crystal, space group, case, theory, remark, result, experimental value
trigonal TaSi3C4, "P3m1, #156", -, PBEsol, -, density of states within about 0.2 eV of the Fermi level 0.311 states/eV per atom, -
h-magnesium oxide, -, -, MACE-MPA-0 (machine-learned potential), -, volume 11.2 Å³ per atom, MgO (Fm-3m): volume = 9.34 Å³/atom (diffraction)
orthorhombic LuSc2N3, "Immm, #71", -, WC, -, lowest optical phonon at the zone centre (negative if imaginary) 173.4 cm⁻¹, -
monoclinic MnCoOS, "Cm, #8", +1% uniaxial deformation along [010], PBE+D2, -, net magnetic moment 0.00 μB per atom, -
hexagonal tantalum nitride (TaN), "P63/mmc, #194", lattice parameters set to ZrN values, PET-OMAD-S (machine-learned potential), without LO-TO splitting, highest zone-center phonon frequency 585 cm⁻¹, -
tetragonal Cd6ZnS7, "I-4m2, #119", (110) plane strained biaxially by -3%, PET-OMat-S+D3(BJ) (machine-learned potential), -, "energy relative to the unstrained cell 7.476 meV/atom; mean in-plane stress, positive in tension -1.660 GPa", -
CdZnS2, P3m1, -, PBE, -, volume 22.9 Å³ per atom, -
rock salt cadmium telluride, "Fm-3m, #225", -, PBE+D3, -, theoretical band gap 0.00 eV, "CdTe (phase not stated): band gap = 1.44 eV (300 K, direct; zincblende and wurtzite not distinguished)"
hexagonal Cu2SSe, "P-6m2, #187", -, r2SCAN, -, density of states within about 0.4 eV of the Fermi level 0.313 states/eV per atom, -
rhombohedral MgZnSe2, "R3m, #160", -, PBEsol, -, theoretical band gap 1.58 eV, -
rhombohedral ScInGaAlS6, "R3, #146", (11-20) plane strained biaxially by -1.5%, PBE, -, volume 19.8 Å³ per atom, -
WMoS2Se2, -, sheet, HSE06, -, theoretical smallest direct gap 1.998 eV, -
orthorhombic CdSnSTe, "Amm2, #38", -, MS2, -, density of states within about 0.2 eV of the Fermi level 0.182 states/eV per atom; mean Fermi velocity 4.799 10⁵ m/s, -
HfNbO4, P-4m2, -, PBE, -, volume 11.0 Å³ per atom, -
monoclinic CrMnB8, "C2/m, #12", (001) plane strained biaxially by +1.5%, PBEsol, -, longest distance from B to its first shell of neighbours 2.223 Å; strain normal to the (001) plane -0.761 %, -
MgHg3Te4, Pm, -, PBE, doubtful: it includes the strain energy of another functional's geometry, formation energy -0.32 eV per atom, -
4H-germanium, -, shear strain of +5.4% between the [1-100] and [11-20] directions, PBE, -, theoretical band gap 0.00 eV, -
cubic iridium oxide (IrO2), "Pa-3, #205", -, r2SCAN, -, shear modulus (Hill average) 157.0 GPa; Young's modulus (Hill average) 406.0 GPa; elastic constant C11 504.8 GPa; elastic constant C12 237.4 GPa; elastic constant C44 174.8 GPa; Poisson's ratio (Hill average) 0.293, -
tetragonal Ti2IrCu, "P4/mmm, #123", lattice parameters set to Ti2CoCu values, optB86b-vdW, -, density of states within about 0.2 eV of the Fermi level 0.850 states/eV per atom; mean Fermi velocity 2.256 10⁵ m/s, -
monoclinic In2SbBr, "Cm, #8", -, PBE+D3(BJ), -, volume 32.9 Å³ per atom, -
cubic Ca2TiMnO6, "Fm-3m, #225", lattice parameters set to Sr2TiMnO6 values, PBEsol, -, hole mass (harmonic mean over directions) 2.728 m_e; largest spin moment on one atom 2.329 μB, -
orthorhombic Au3Zn3Ga2, "Amm2, #38", lattice parameters set to Cd3Zn3Ga2 values, PBEsol, doubtful, density of states within about 0.2 eV of the Fermi level 0.264 states/eV per atom, -
t-hafnium oxide, -, shear strain of +4.5% between the [001] and [100] directions, GW (G0W0 from PBE), -, theoretical band gap 6.36 eV, "unstrained HfO2 (monoclinic, P21/c): band gap = 5.8 eV"
hexagonal In2GaAlO6, "P-6m2, #187", (11-20) plane strained biaxially by +2%, GW (G0W0 from PBE), -, theoretical band gap 3.18 eV, -
monoclinic FePtGe2, "P21, #4", (001) plane strained biaxially by +2.4%, PBE, -, lattice constant a 4.905 Å; lattice constant b 4.823 Å; lattice constant c 5.126 Å; density 10.85 g/cm³; mean distance to the nearest neighbour 2.433 Å; shortest distance from Fe to its first shell of neighbours 2.403 Å, -
orthorhombic Ge5Si, "Imm2, #44", (001) plane strained biaxially by -0.75%, Tersoff (force field), -, lowest optical phonon at the zone centre (negative if imaginary) 135.1 cm⁻¹, -
trigonal WMo2ReS8, "P3m1, #156", -, PBE+D3(BJ), -, volume 17.2 Å³ per atom, -
wurtzite silicon carbide, -, "-1.5% strain along [11-20], no Poisson relaxation", LDA, -, theoretical band gap 2.00 eV, "unstrained SiC (2H, P63mc): band gap = 3.2 eV"
orthorhombic TiGe3O8, "Immm, #71", lattice parameters set to TiSi3O8 values, HSE06, -, theoretical band gap 3.96 eV, -
Sb2AsPSe8, -, sheet, r2SCAN+D4, -, ionization potential 5.44 eV, -
cubic Pt3Ge, "Pm-3m, #221", lattice parameters set to Pt3Sn values, PBEsol, -, elastic constant C44 39.45 GPa; Poisson's ratio (Hill average) 0.394; longitudinal speed of sound in a polycrystal 3.520 km/s; transverse speed of sound in a polycrystal 1.470 km/s; elastic Debye temperature 196.1 K, -
monoclinic Hf2ZrTiN4, "Cm, #8", -, PET-OMAD-S (machine-learned potential), without LO-TO splitting, highest zone-center phonon frequency 581 cm⁻¹, -